First-principles data

We ran DFT-PBEsol on a (010)-oriented film of TiV₆Mo₅ (slab thickness ca. 13 Å, Miller indices {110} referred to the underlying cubic lattice) and found that its WF is 4.8 eV.
When a neutral As vacancy in Cs2K2HgAs2 (R-3m) (28-atom cell) is calculated with PBE0 (remark: doubtful: the k-mesh, or the interpolation on it, may be too coarse), the calculated max. energy gap near E_F is 1.138 eV, the net magnetic moment of the simulation cell (spin only) is 1 Bohr magnetons and the largest atomic spin magnetic moment is 0.040 Bohr magnetons.
When a germanium dopant on a gallium site (Ge(Ga)) in tetragonal Zr₂InGa₂ (P4/mbm) (1 in every 12 substituted) is calculated with DFT-r2SCAN, the a is 6.962 Å, the c lattice constant is 3.991 Å, the average distance from the dopant site to its nearest neighbor is 2.439 Å and the volume change per atom is -0.015 %.
We ran DFT-r2SCAN on an iron dopant on a cobalt site (Fe(Co)) (next to 8 Co and 4 Cu) in orthorhombic Co₅NiCu₂ (Pmm2) (1 in every 20 substituted) and found that its density of states within about 0.4 eV of the Fermi energy is 0.813 states/eV per atom, its spin polarisation in the vicinity of the Fermi level is -64.96 %, its net magnetic moment of the simulation cell (spin only) is 40.44 Bohr magnetons and its largest atomic spin magnetic moment is 2.986 Bohr magnetons.
When orthorhombic BaScAgS₂Se (Cmcm) is calculated with r2SCAN+rVV10, the harmonic mean of the directional hole effective masses is 0.569 mₑ.
We ran DFT-r2SCAN on a (112̄0)-oriented surface of rhombohedral KIrF₆ (R3̄m) (11.4 Å thin film) and found that its largest atomic spin magnetic moment is 1.057 Bohr magnetons.
When Pb3PdO4 (I4/mmm) is calculated with DFT-PBEsol, the enthalpy of formation is -0.8 eV atom⁻¹.
When orthorhombic Sc₄C₂SbAs (Amm2) is calculated with DFT-PBEsol, the atomic volume is 17 Å3/atom.
When LaF3 (P-3c1) is measured, the optical gap is 10.1 eV (295 K, synchrotron VUV absorption edge). When hexagonal LaF₃ (P6₃/mmc) is calculated with DD-r2SCANH, the calculated E_g is 12.2 eV.
We ran DFT-PBEsol on cubic TiMnIrGe (F4̄3m) and found that its enthalpy of formation is -0.6 eV atom⁻¹.
We ran DFT-PBEsol on a (010)-oriented surface of orthorhombic Rh₂AgZn₃ (Cmmm) (19.0 Å thin film) and found that its density of states within about 0.2 eV of the Fermi energy is 0.253 states/eV per atom.
When the (110) surface of Fr2NaFeCl6 (Fm-3m) (11.0 Å film) is calculated with DFT-PBEsol, the surface energy γ is 0.2 J m⁻².
We ran DFT-HSE06 on a neutral missing aluminum atom (V(Al)) in orthorhombic Ga₆Al₂As₇Sb (Pmm2) (relative to the pure elements, supercell of 32 atoms) (remark: doubtful: it includes the strain energy of another functional's geometry) and found that its formation energy E_f is 4.6 eV.
We ran DFT-PBEsol on rhombohedral Ta₂NbWC₃ (R3m) and found that its C33 is 527.6 GPa, its C44 is 143.9 GPa, its polycrystalline Poisson's ratio ν (Hill average) is 0.280, its longitudinal sound speed in the polycrystalline material is 6.220 km/s, its v_t (polycrystal) is 3.440 km/s and its Debye temperature from elastic constants is 500.6 K.
When a neutral O interstitial in Co2Pt2Ni3 (C2/m) (28-atom cell, from the pure elements) is calculated with DFT-r2SCAN, the formation energy E_f is 1.0 eV.
When the (101) surface of MgZrAg (P4/nmm) (12.6 Å film) is calculated with r2SCAN+SOC, the WF is 3.4 eV.